Cd₃PbS₄ in I4̄2m, tetragonal | LAK | conduction-band effective mass 0.61 m₀
Ca2SnGeP4 in I-4 | r²SCAN (remark: without LO-TO splitting) | highest optical phonon frequency at Γ 381 1/cm
CaZnSi in P63/mmc | MS-PBEl | calculated energy gap 0.00 eV
CaHOBr in P6₃mc, hexagonal, same cell size and shape as SrHOBr | r²SCAN (remark: without LO-TO splitting) | highest optical phonon frequency at Γ 3727 1/cm
VYN₂ in P6₃/mmc, hexagonal | HSE06 | E_f -1.27 eV/atom
GeCu₂O₄ in C2/c, monoclinic, +1.2% [100] uniaxial strain | MACE-MPA-0+D3(BJ) (machine-learned potential) (remark: without LO-TO splitting) | highest optical phonon frequency at Γ 656 1/cm
Al₇P₃AsSb₃ in R3m, rhombohedral | r²SCAN | direction-averaged hole mass mh (harmonic mean) 0.302 m₀
SbInO₃ in R3c, rhombohedral | HSE06 (remark: doubtful: this method may have relaxed the cell to another structure than the given one) | mean atomic volume 15.9 Å³/atom
dhcp Pd in P63/mmc | r²SCAN | mean Fermi speed 2.388 10⁵ m/s | E − E_fcc 14.95 meV/atom
Zn₆HfMg₂ in P6/mmm, hexagonal | r2SCAN+D3(BJ)-ATM | DOS near EF (about ±0.2 eV) 0.400 states/eV per atom
RhHf₂ in I4/mcm, tetragonal | revTPSS | DOS near EF (about ±0.2 eV) 1.215 states/eV per atom
Y₂SH₄ in R3̄m, rhombohedral | PBEsol | second-order elastic constant C13 34.69 GPa | second-order elastic constant C33 186.8 GPa | second-order elastic constant C44 51.40 GPa | ν (Hill average) 0.215 | longitudinal sound velocity vl (polycrystalline) 6.416 km/s | vt (polycrystal) 3.867 km/s
AlMoW₂ in P4₂/mmc, tetragonal | HISS | DOS near EF (about ±0.2 eV) 0.323 states/eV per atom
α-nickel monosulfide | PET-OMat-S (machine-learned potential) | mean atomic volume 13.3 Å³/atom [measured: volume 13.60 Å³/atom (diffraction)]
CsRbSe in P42/mmc | PET-OMat-S (machine-learned potential) | arithmetic mean of the Voigt and Reuss shear moduli 5.09 GPa | polycrystalline Young's modulus (Hill) 13.46 GPa | second-order elastic constant C11 19.32 GPa | second-order elastic constant C12 10.90 GPa | second-order elastic constant C13 7.60 GPa | second-order elastic constant C33 22.78 GPa
SnCdMg₂S₄ in R3m, rhombohedral | SG4 | direction-averaged hole mass mh (harmonic mean) 0.673 m₀